Ta2Sn2S7Se (P3m1, #156), -0.75% uniaxial strain along [11-20]; HSE06+D3(BJ); atomic volume: 20 Å³/atom
Ba2SeS2 (C2/m, #12); r2SCAN+D4; atomic volume: 31 Å³/atom
InAlPSb (R3m, #160); MACE-MPA-0 (machine-learned potential); atomic volume: 28 Å³/atom
Ti3MgC (Pm-3m, #221); DFT-LDA; atomic volume: 15 Å³/atom
ordered In0.8Ga0.2As (R3m, #160); DFT (PBEsol); atomic volume: 27 Å³/atom
K2CaGeO4 (I-4, #82); DFT (r2SCAN); atomic volume: 17 Å³/atom
CdBiAs (P3m1); hybrid DFT (HSE06); atomic volume: 27 Å³/atom
zinc-blende ZnSe (F-43m); DFT (r2SCAN); atomic volume: 23 Å³/atom; vs observed: volume 22.55 Å³/atom (diffraction)
TiWInC (P63mc); WC; atomic volume: 14 Å³/atom
LaAuZn2Si (Imm2, #44); DFT (r2SCAN); atomic volume: 19 Å³/atom
lunar caustic (R-3c, #167); DFT (PBEsol); atomic volume: 13 Å³/atom; vs observed: AgNO3 (Pbca): volume 12.97 Å³/atom (diffraction)
Mg2Sc2MoWO8 (C2/m); r2SCAN+D3(BJ) (remark: not the ground state; doubtful: the cells may be in different spin or electronic states, so their differences needn't come from the stated change); atomic volume: 12 Å³/atom